First-principles data

YPtAsO₆ (P3̄1c) by HSE06 => computed min. direct gap 4.33 eV
In₃₁Bi₂₉O(001) surface (P1) by RPBE => RPBE-calculated hydrogen adsorption energy ΔE_H* -0.49 eV, E_ads of OH (RPBE) -0.10 eV, RPBE adsorption energy of H relative to that of OH -0.39 eV
15R-ZnS by an optimally tuned hybrid with spin-orbit coupling => computed electronic band gap 4.17 eV; vs experimental value: ZnS (phase not stated): band gap 3.8 eV (n-type)
HfZr₂Si(210) surface (P4₂/n) by r2SCAN => surface energy per unit area 2.03 J/m^2
Rb2CaSbO3F3 (R3m) by r2SCAN => self-trapping energy of the electron polaron 1.60 eV, energy of the self-trapped electron level below the conduction band edge 3.62 eV, energy gain from electron self-localization on a metal or metalloid atom 1.60 eV
TlLu₇Ge₄O₂₀ (P1) by r2SCAN => E_form -2.88 eV per atom
KLaNb₄O₁₂ (Amm2) by r2SCAN => density 4.96 g/cm3, decomposition energy (negative if stable) 33 meV per atom, E_coh 6.61 eV per atom
KBa₆TiRu₄O₁₈ (P3̄m1), face: (0 0 1) by a learned potential, on slabs that it relaxed and DFT didn't => ⟨γ⟩_Wulff (MLIP-relaxed slabs, not DFT-relaxed) 0.74 J/m^2, surface area share of the dominant form in the equilibrium morphology (slabs relaxed by ML potential, not DFT) 47 %, equilibrium morphology flatness from MLFF-optimised slabs without DFT re-optimisation 1.96, equilibrium morphology elongation (slabs optimised with an ML potential, not with DFT) 1, equilibrium morphology sphericity (slabs optimised by ML potential, not by DFT) 0.83, Wulff area fraction of {001} from slabs relaxed with a machine-learned potential and not with DFT 47 %
KCuZrSe₃ (Cmcm) by PBEsol => computed electronic band gap 0.15 eV; vs experimental value: band gap 0.9 eV (powder, diffuse reflectance)
Na₂Ca(CO₃)₂ (P4̄) by r2SCAN => average volume per atom 13.7 Å^3/atom; vs experimental value: Na2Ca(CO3)2 (Pbca): volume 12.20 Å³/atom (296 K, diffraction)
Hf₃ZrSi₄O₁₆ (P4̄m2) by r2SCAN => G-modulus 112 GPa, Young's modulus of elasticity 291 GPa
RbSnSb (P6₃mc) by r2SCAN+rVV10 => net magnetic moment μ 0.00 Bohr magnetons per atom
Ba2Sr3NiCu4 (Cmcm), (021) surface by r2SCAN => E_vac − E_F 2.51 eV
Cu₅Sc₃In₂O₁₀ (P1̄) by r2SCAN => average volume per atom 13.1 Å^3/atom
Cu₁₅ZnB₁₆PSe₃₁ (P1) by r2SCANh => net magnetic moment μ 0.00 Bohr magnetons per atom
Li₂NiZnSb₂ (Pna2₁) by r2SCAN => G-modulus 22 GPa, Young's modulus of elasticity 59 GPa